V4Fe8Ga3Si (Pm-3m, no. 221) was studied in r2SCAN, where its largest atomic magnetic moment equals 1.98 μ_B, its magnetisation μ0M equals 0.00 T and its absolute spin polarisation at the Fermi level equals 0.00 %.
CaFeRuO4 (P63mc, no. 186) was studied in r²SCAN+U (remark: the magnetic order is undecided), where its largest atomic magnetic moment equals 3.78 μ_B and its magnetisation μ0M equals 0.00 T.
Zr3O7 (C2/m, no. 12) was studied in r²SCAN+rVV10, where its largest atomic magnetic moment equals 0.56 μ_B, its magnetisation μ0M equals 0.00 T and its energy change from FM to the most stable non-FM ordering equals -8 meV per magnetic atom.
Ba2CoO4 (P21/c, no. 14) was studied in r²SCAN+U, where its largest atomic magnetic moment equals 2.94 μ_B, its magnetisation μ0M equals 0.00 T and its energy change from FM to the most stable non-FM ordering equals -9 meV per magnetic atom. In experiments on it, the ordered moment is 2.69 μB (for Co, at 5 K, by neutron diffraction, on a single crystal).
Within r2SCAN, Ti3Si (Cmcm, no. 63) is found to have a largest atomic magnetic moment of 0.64 μ_B, a magnetisation μ0M of 0.00 T, an absolute spin polarisation at the Fermi level of 0.00 % and an energy change from FM to the most stable non-FM ordering of -20.8 meV per magnetic atom.
Within r2SCAN, CrSi (P213) (remark: the magnetic order is undecided) is found to have a largest atomic magnetic moment of 2.04 μ_B, a magnetisation μ0M of 0.28 T, an absolute spin polarisation at the Fermi level of 6 % and an energy change from FM to the most stable non-FM ordering of -20.9 meV per magnetic atom.
Mg9CoPd2Au6 (P-31m, no. 162) was studied in r2SCAN, where its largest atomic magnetic moment equals 1.81 μ_B, its magnetisation μ0M equals 0.07 T, its absolute spin polarisation at the Fermi level equals 1 % and its energy change from FM to the most stable non-FM ordering equals 16 meV per magnetic atom.
Ni5Pt6 (P1, no. 1) was studied in r2SCAN, where its largest atomic magnetic moment equals 1.05 μ_B, its magnetisation μ0M equals 0.52 T, its absolute spin polarisation at the Fermi level equals 57 % and its energy change from FM to the most stable non-FM ordering equals 50 meV per magnetic atom.
Within r²SCAN+U, Fe3AlF12 (C2) is found to have a largest atomic magnetic moment of 4.11 μ_B, a magnetisation μ0M of 0.00 T and an energy change from FM to the most stable non-FM ordering of -63 meV per magnetic atom.
Ni(NH2SO3)2·4H2O (P-1, no. 2) was studied in r²SCAN+rVV10 (remark: the magnetic order is undecided), where its largest atomic magnetic moment equals 1.68 μ_B and its magnetisation μ0M equals 0.10 T.
Within r²SCAN+U+rVV10, (H3O)Fe2O(AsF5)(AsF6)3F2 (P21/m) is found to have a largest atomic magnetic moment of 3.77 μ_B, a magnetisation μ0M of 0.00 T and an energy change from FM to the most stable non-FM ordering of -218.7 meV per magnetic atom.
Within r2SCAN, MgFeAlSbTe3 (Pc, no. 7) is found to have a largest atomic magnetic moment of 3.42 μ_B, a magnetisation μ0M of 0.00 T, an absolute spin polarisation at the Fermi level of 0.00 % and an energy change from FM to the most stable non-FM ordering of -241 meV per magnetic atom.
Ti2NbAl2 (P21/m) was studied in r2SCAN, where its largest atomic magnetic moment equals 0.80 μ_B, its magnetisation μ0M equals 0.00 T, its absolute spin polarisation at the Fermi level equals 3 % and its energy change from FM to the most stable non-FM ordering equals -19 meV per magnetic atom.
Ta3Fe2Si (P-3m1) was studied in r2SCAN, where its largest atomic magnetic moment equals 2.21 μ_B, its magnetisation μ0M equals 0.00 T, its absolute spin polarisation at the Fermi level equals 0.00 % and its energy change from FM to the most stable non-FM ordering equals -22 meV per magnetic atom.
Fe2Ni3Zn (Cmmm, no. 65) was studied in r2SCAN, where its largest atomic magnetic moment equals 3.10 μ_B, its magnetisation μ0M equals 1.35 T, its absolute spin polarisation at the Fermi level equals 43 % and its energy change from FM to the most stable non-FM ordering equals 15 meV per magnetic atom.
Ti2CuSn (I4/mmm) was studied in r2SCAN, where its largest atomic magnetic moment equals 0.94 μ_B, its magnetisation μ0M equals 0.00 T and its absolute spin polarisation at the Fermi level equals 3 %.
Ti4Mn3Fe (Im-3m, no. 229) was studied in r2SCAN, where its largest atomic magnetic moment equals 2.15 μ_B, its magnetisation μ0M equals 0.35 T and its absolute spin polarisation at the Fermi level equals 58 %.
Re3Tc3MnB3 (P63mc, no. 186) was studied in r2SCAN, where its largest atomic magnetic moment equals 2.84 μ_B, its magnetisation μ0M equals 0.00 T, its absolute spin polarisation at the Fermi level equals 0.00 % and its energy change from FM to the most stable non-FM ordering equals -27 meV per magnetic atom.
Within r2SCAN, TiAg5Hg (P4/mmm) is found to have a largest atomic magnetic moment of 1.32 μ_B, a magnetisation μ0M of 0.00 T, an absolute spin polarisation at the Fermi level of 0.00 % and an energy change from FM to the most stable non-FM ordering of -23 meV per magnetic atom.
YAlAs2 (Amm2) was studied in r²SCAN+rVV10, where its largest atomic magnetic moment equals 0.27 μ_B, its magnetisation μ0M equals 0.00 T, its absolute spin polarisation at the Fermi level equals 0.00 % and its energy change from FM to the most stable non-FM ordering equals -79 meV per magnetic atom.
Within r2SCAN, Na4Sr4Ti3GeRu4O24 (P-43m, no. 215) is found to have a largest atomic magnetic moment of 1.41 μ_B, a magnetisation μ0M of 0.00 T and an energy change from FM to the most stable non-FM ordering of -137 meV per magnetic atom.
Within r²SCAN+rVV10, CuAlN2 (I-42d, no. 122) is found to have a largest atomic magnetic moment of 0.32 μ_B, a magnetisation μ0M of 0.00 T and an energy change from FM to the most stable non-FM ordering of -6 meV per magnetic atom.
Sr3VO5 (P1, no. 1) was studied in r²SCAN+U, where its largest atomic magnetic moment equals 0.77 μ_B, its magnetisation μ0M equals 0.00 T and its energy change from FM to the most stable non-FM ordering equals -4 meV per magnetic atom.
TaNb2Se5 (P21/c) was studied in r²SCAN+rVV10 (remark: the magnetic order is undecided), where its largest atomic magnetic moment equals 1.04 μ_B, its magnetisation μ0M equals 0.00 T, its absolute spin polarisation at the Fermi level equals 0.00 % and its energy change from FM to the most stable non-FM ordering equals -4 meV per magnetic atom.
MnSc2HfSe6 (P31c, no. 159) was studied in r²SCAN+rVV10, where its largest atomic magnetic moment equals 4.33 μ_B, its magnetisation μ0M equals 0.00 T and its energy change from FM to the most stable non-FM ordering equals -17 meV per magnetic atom.
PtVSbS6 (P2/m, no. 10) was studied in r²SCAN+rVV10, where its largest atomic magnetic moment equals 1.61 μ_B, its magnetisation μ0M equals 0.00 T and its energy change from FM to the most stable non-FM ordering equals -50 meV per magnetic atom.
NaTiSe2 (R-3m, no. 166) was studied in r2SCAN (remark: the magnetic order is undecided), where its largest atomic magnetic moment equals 0.85 μ_B, its magnetisation μ0M equals 0.00 T, its absolute spin polarisation at the Fermi level equals 0.00 % and its energy change from FM to the most stable non-FM ordering equals -1 meV per magnetic atom.
MgCo8Ru3 (P-3m1, no. 164) was studied in PBEsol, where its largest atomic magnetic moment equals 1.56 μ_B, its magnetisation μ0M equals 0.00 T, its absolute spin polarisation at the Fermi level equals 0.00 % and its energy change from FM to the most stable non-FM ordering equals -12 meV per magnetic atom.
VAl (Cmmm, no. 65) was studied in r2SCAN, where its largest atomic magnetic moment equals 1.55 μ_B, its magnetisation μ0M equals 0.00 T, its absolute spin polarisation at the Fermi level equals 0.00 % and its energy change from FM to the most stable non-FM ordering equals -58.3 meV per magnetic atom.
Within r2SCAN, Cr2InSi (Amm2, no. 38) (remark: the magnetic order is undecided) is found to have a largest atomic magnetic moment of 2.86 μ_B, a magnetisation μ0M of 0.30 T, an absolute spin polarisation at the Fermi level of 19 % and an energy change from FM to the most stable non-FM ordering of -228 meV per magnetic atom.
In2RuSbO8 (P2/c) was studied in r2SCAN, where its largest atomic magnetic moment equals 1.43 μ_B, its magnetisation μ0M equals 0.00 T and its energy change from FM to the most stable non-FM ordering equals -36 meV per magnetic atom.
Within r2SCAN, K4LiSn2N3 (P1, no. 1) is found to have a largest atomic magnetic moment of 0.30 μ_B, a magnetisation μ0M of 0.00 T and an energy change from FM to the most stable non-FM ordering of -32 meV per magnetic atom.